Calculations on Nb (311) (film 4.5 angstroms in thickness) with GGA-PBEsol yield a vacuum work function of 3.77 eV. In experiments on it, the work function is 4.29 eV ((311) face). With GGA-PBEsol, we obtain for PtPd3Ni2Si3 (010) (space group Amm2, No. 38) (film 10.6 angstroms in thickness) a vacuum work function of 4.78 eV. Calculations on a (010) slab of FeNiB2 (thickness: approx. 9 Å, indexing: ordered cell, substitution: Mn for outermost Fe) with GGA-PBE yield a vacuum work function of 4.99 eV. Calculations on a (0001) slab of Pb (ca. 15 Å thick) with LDA yield a vacuum work function of 4.12 eV. With GGA-PBE, we obtain for ZrMoP2 (11-20) (space group P-6m2, No. 187) (film 4.9 angstroms in thickness) a vacuum work function of 3.85 eV. Calculations on MnP-type PtSi (100) (film 11.2 angstroms in thickness) with GGA-PBE yield a vacuum work function of 4.99 eV. Experimentally, PtSi (Pnma) has a work function of 4.97 eV. Calculations on MoSi2-type Hf2Cu (001) (space group I4/mmm, No. 139) (film 16.5 angstroms in thickness) with r²SCAN yield a vacuum work function of 3.85 eV. With GGA-PBE, we obtain for Ti2PtNiSi2 (010) (space group Pmc2_1, No. 26) (film 21.7 angstroms in thickness) a vacuum work function of 4.07 eV. With GGA-PBE, we obtain for Ti3NbAl2C2 (11-20) (space group P3m1, No. 156) (film 7.7 angstroms in thickness) a vacuum work function of 3.29 eV. Calculations on NbW3 (010) (space group Cmmm, No. 65) (film 6.7 angstroms in thickness) with GGA-PBEsol yield a vacuum work function of 4.88 eV. Calculations on alpha-ThSi2-type LaSi2 (100) (film 6.4 angstroms in thickness) with r2SCAN+SOC yield a vacuum work function of 3.51 eV. Calculations on ZrTiSi2 (100) (space group Pmn2_1, No. 31) (film 5.6 angstroms in thickness) with LDA yield a vacuum work function of 4.13 eV. Calculations on a sheet of W2TaMoSe8 with r²SCAN yield a vacuum work function of 5.50 eV. Calculations on an atomically thin sheet of CdI2-type TiTe2 (layer count 1) with LDA yield a vacuum work function of 4.97 eV. In experiments on TiTe2 (1T-CdI2 type, P-3m1), the work function is 5.5 eV ((001) face, very-low-energy electron diffraction). With GGA-PBEsol, we obtain for PtNiGe2 (010) (space group Pmc2_1, No. 26) (film 6.1 angstroms in thickness) a vacuum work function of 4.64 eV. With GGA-PBE, we obtain for rutile CrO2 (001) (space group P4_2/mnm, No. 136) (film 7.2 angstroms in thickness) a vacuum work function of 6.02 eV.